According to MEAM (force field), hcp cobalt (-1.5% biaxial strain parallel to (0001)) (remark: without LO-TO splitting) has a highest zone-center phonon of 269 cm-1. At the DFT-PBEsol level, vanadium nitride [#194] (+0.5% biaxial strain parallel to (0001)) (remark: without LO-TO splitting) shows a highest zone-center phonon of 717 cm-1. At the HSE06@PBE level, a two-dimensional (2D) nanosheet of Bi4Te3Se3 (biaxially strained in plane by +1.5%) shows an electron affinity of 4.82 eV. According to GFN1-xTB (tight binding), a two-dimensional (2D) nanosheet of zirconium disulfide (uniaxial strain of -1.5% parallel to the shortest primitive vector) (remark: without LO-TO splitting) has a highest zone-center phonon of 288 cm-1. At the DFT-PBE level, InGaPAs [#160] (-1% biaxial strain parallel to (0001)) shows a volume of 24.7 Å³/atom. At the DFT-PBE level, scandium aluminate [#140] (remark: doubtful) shows a hole mass (harmonic mean over directions) of 1.102 m_e. Experiment gives unstrained Ca3SiO (Pnma) a volume of 20.98 Å³/atom (diffraction). At the PET-OMAD-S (machine-learned potential) level, Ca3SiO [#74] (-2% biaxial strain parallel to (001)) shows a volume of 19.6 Å³/atom. At the DFT-PBE level, Ga2AlPAs2 [#156] (-1% biaxial strain parallel to (0001)) shows an energy relative to the unstrained cell of 2.285 meV/atom and a mean in-plane stress, positive in tension of -1.643 GPa. According to DFT-PBEsol, MnCo3 [#221] has an elastic Debye temperature of 636.0 K. At the rSCAN level, YSc2InN4 [#25] (-2% biaxial strain parallel to (001)) shows a volume of 12.2 Å³/atom. At the DFT-PBE level, Ga4PAs3 [#25] shows a formation energy of -0.36 eV/atom. According to EAM (force field), Cu3Au-type PtCu3 (remark: without LO-TO splitting) has a highest zone-center phonon of 272 cm-1. At the DFT-PBEsol level, VGeSi [#22] shows a volume of 13.4 Å³/atom. According to B3LYP, Sn5S3Se7 [Cm] (+2.4% biaxial strain in the (010) plane) has a calculated band gap of 1.57 eV. In the lab, unstrained CuS (P63/mmc) shows a volume of 17.04 Å³/atom (diffraction). At the optB88-vdW level, copper(II) sulfide [#131] (uniaxially strained by -1.6% along [100]) shows a volume of 18.4 Å³/atom. According to DFT-PBE, Na2PdC2 [P-3m1] (remark: doubtful) has a hole mass (harmonic mean over directions) of 0.805 m_e. According to DFT-PBEsol, hafnium titanate [#119] (P = 10 GPa) has a change in volume of -4.834 %. According to DFT-PBEsol, Fe7Sn4 [#187] (remark: doubtful: it includes the strain energy of another functional's geometry) has a formation energy of 0.12 eV/atom. At the GFN1-xTB (tight binding) level, zinc-blende GaAs [F-43m] (+3% uniaxial strain along [110], other dimensions held) shows a lowest optical phonon at the zone centre (negative if imaginary) of 194.3 cm⁻¹. At the SevenNet-l3i5 (machine-learned potential) level, BaCaW2S6 [#123] shows a lowest optical phonon at the zone centre (negative if imaginary) of -87.92 cm⁻¹. At the SevenNet-l3i5+D3(BJ) (machine-learned potential) level, La2ScAlO6 [#148] (+0.8% biaxial strain parallel to (0001)) shows a volume of 12.2 Å³/atom. According to MACE-MPA-0 (machine-learned potential), Li2TaSbO6 [#148] has a shear modulus (Hill average) of 95.69 GPa, a Young's modulus (Hill average) of 232.7 GPa, an elastic constant C11 of 255.3 GPa, an elastic constant C12 of 56.59 GPa, an elastic constant C13 of 89.43 GPa and an elastic constant C33 of 247.2 GPa. At the HSE06@PBE level, a two-dimensional (2D) nanosheet of WSSe (biaxially strained in plane by +1.2%) (remark: doubtful) shows an ionization potential of 5.98 eV. At the RPBE level, Y3Sc2InN6 [Cm] (+4.5% shear strain between [100] and [010]) shows a hole mass (harmonic mean over directions) of 0.671 m_e.